Simulation summary

Experimentally, MoP (P-6m2) has a bulk modulus of 213 GPa (WC-type hexagonal, powder, 300 K, high-pressure synchrotron XRD). With PET-OMat-S (machine-learned potential), we obtain for MoP (P-6m2) a bulk modulus of 209 GPa.